First-principles data

Calculations on the lead zirconium oxide PbZrO3 (Pnma) with PBE (remark: doubtful: it includes the strain energy of another functional's geometry) yield a formation energy per atom of -2.49 eV atom⁻¹. Calculations on InB4N5 (R3m) with PBEsol yield a D(E) averaged from about 0.2 eV below to about 0.2 eV above E_F of 0.202 states/eV per atom. Calculations on PtAg2Cu3 (Cm) (+3% shear strain between [001] and [010]) with PBEsol yield a D(E) averaged from about 0.2 eV below to about 0.2 eV above E_F of 0.316 states/eV per atom, a strain energy per atom of 2.475 meV/atom and a stress in shear of 1.893 GPa. With PBE0, we obtain for the silver copper oxide AgCu3O2 (Cmce) ((001) biaxial strain, ε = +2%) a computed band gap of 2.63 eV. Calculations on SnPbF2Br2 (P4mm) with r2SCAN yield a hole eff. mass (directional harmonic avg.) of 1.231 mₑ. With PBE, we obtain for W2MoCrN4 (Cm) (+0.75% biaxial strain in the (100) plane) (remark: doubtful) an a-axis length of 12.21 angstrom, a lattice parameter b of 2.852 angstrom, a lattice parameter c of 4.946 angstrom, a theoretical density of 12.04 g/cc, a mean nearest-neighbor separation of 2.113 angstrom and a d_min(Cr–first shell) of 2.073 angstrom. Experimentally, CuSe (P63/mmc) has a volume of 19.31 Å³/atom (diffraction). Calculations on klockmannite CuSe with PBEsol yield a volume of 19.4 Å^3/atom. Calculations on CrO (P42/mmc) with PBEsol0 yield a magnetic moment of 0.00 μ_B/atom.